Calculated properties

[DFT (r2SCAN)] Rh3Si (space group Pnma), spin-unpolarized: average volume per atom = 13.3 Å3/atom
[OFR2] CuZnTi4N3 (space group P3m1): average volume per atom = 11.2 Å3/atom
[DFT (PBEsol)] Cs3LaIrO6 (space group R-3c): average volume per atom = 20.1 Å3/atom
[r2SCAN+rVV10] GdSc22CrTe12Se24 (space group Pm): average volume per atom = 26.6 Å3/atom
[DFT (r2SCAN)] Ni12Zn4Ga8C (space group Cmmm), spin-unpolarized: average volume per atom = 13.6 Å3/atom
[DFT (r2SCAN)] beta-Cu2Se: average volume per atom = 16.1 Å3/atom; vs observed: Cu2Se (F-43m): volume = 16.60 Å³/atom (diffraction)
[r2SCAN+U] Ba3Cu3Sc3InO12 (space group I222): average volume per atom = 13.7 Å3/atom
[DFT (r2SCAN)] Ta8N13 (space group C2/m): average volume per atom = 12.8 Å3/atom
[r2SCAN+U] Co2Mn4O11 (space group P-1): average volume per atom = 9.1 Å3/atom
[HSE06+D3] CrSnAs2 (space group I2_12_12_1): average volume per atom = 23.7 Å3/atom
[optB86b-vdW] KMg4SbTe3 (space group P-3m1): average volume per atom = 33.2 Å3/atom
[DFT (r2SCAN)] Na8Al6HSi6O26F (space group P1): average volume per atom = 13.8 Å3/atom
[r2SCAN+rVV10] MgZnS2 (space group I-42d): average volume per atom = 20.9 Å3/atom
[DFT (r2SCAN)] Pb2MgZn7Sn2O8 (space group Cm): average volume per atom = 16.0 Å3/atom
[DFT (r2SCAN)] Sn3Ge5S12 (space group P2_1): average volume per atom = 26.6 Å3/atom
[DFT (r2SCAN)] Ge7Si9 (space group P1): average volume per atom = 21.2 Å3/atom
[DFT (r2SCAN)] CsSc2Te2 (space group I4/mmm): average volume per atom = 34.8 Å3/atom
[DFT (r2SCAN)] RbMgPO4 (space group Pnma), spin-unpolarized: average volume per atom = 16.5 Å3/atom
[HSE06+D3] GaSCl (space group R3m): average volume per atom = 22.9 Å3/atom
[DFT (r2SCAN)] Na3CaCuMo3O12 (space group Ia-3): average volume per atom = 13.8 Å3/atom
[DFT (PBEsol)] CsNbTeO6 (space group Imma): average volume per atom = 15.3 Å3/atom
[DFT (r2SCAN)] YMg5Si (space group P4/nmm): average volume per atom = 22.1 Å3/atom
[r2SCAN+rVV10] Nb3Se8Br4 (space group C2/m): average volume per atom = 27.8 Å3/atom
[hybrid DFT (HSE06)] stibiotantalite (TaSbO4): average volume per atom = 13.7 Å3/atom; vs observed: TaSbO4 (Pnna): volume = 13.37 Å³/atom (diffraction)